Calculated properties

formula & space group & case & theory & calculated bandgap [eV] & expt. \\
\hline
hexagonal CuTi2N & #194 & - & r²SCAN & 0.00 & - \\
ZnY2S4 thiospinel & - & - & HSE06 & 1.64 & - \\
monoclinic NbOCl2 & #12 & - & DD-r2SCANH with spin-orbit coupling & 2.21 & - \\
monoclinic Tl2NaPO4 & #11 & - & HSE06 & 4.08 & - \\
cubic Ba2LiNaH6 & #225 & - & HSE06 & 3.15 & - \\
AlSb & - & - & HSE06+D3 & 1.71 & band gap = 1.62 eV (300 K) \\
trigonal Ga3ScN4 & #156 & - & HSE06 & 3.32 & - \\
trigonal Bi2Mg2Ca & #164 & - & HSE06 & 1.12 & - \\
alpha-AlNaO2 & - & - & HSE06 & 6.90 & - \\
LiMgVO4 & Cmcm & start: r²SCAN & GW (G0W0 from r2SCAN) & 5.96 & band gap = 3.43 eV (powder, UV-Vis diffuse reflectance) \\
half-Heusler NiVSb & - & - & r²SCAN & 0.00 & - \\
monoclinic ScLuO2Cl2 & #10 & - & DD-r2SCANH with spin-orbit coupling & 6.76 & - \\